Calculated properties

RuFe5Pt2 in Cmmm; r²SCAN; net magnetic moment μ: 2.1 Bohr magnetons per atom
trigonal InGaPSb in P3m1; GGA-PBEsol; formation energy per atom: -0.2 eV atom⁻¹
cubic PbSnHfTiO₆ in F4̄3m; MACE-MPA-0 (machine-learned potential); V/N: 13 A^3/atom
orthorhombic Si₂N₂O in Cmc2₁, -2.4% uniaxial strain along [100]; GLLB-SC; me*: 0.48 mₑ
SrPbHf2O6 in P4/mmm; GGA-PBE; Voigt–Reuss–Hill shear modulus: 91.14 GPa; modulus of elasticity (Hill average): 230.1 GPa; elastic modulus C11: 323.9 GPa; elastic modulus C12: 80.28 GPa; elastic modulus C13: 80.20 GPa
hexagonal Li₂CO₃ in P6₃/mcm; AM05; calculated Eg: 3.6 eV; vs experiment: Li2CO3 (C2/c): optical gap = 7.5 eV (roughly, between 7.1 and 7.6 eV by the onset's assumed shape, at 295 K, by reflection electron energy loss spectroscopy)
half-Heusler HfPdSn in F-43m; GGA-PBEsol (remark: doubtful); low-frequency dielectric constant: 23
VSnS₄, 2D form, -2% biaxial strain in its plane; HSE (remark: doubtful: the run may have ended in a false, metastable or unconverged electronic or spin state); net magnetic moment μ: 0.2 Bohr magnetons per atom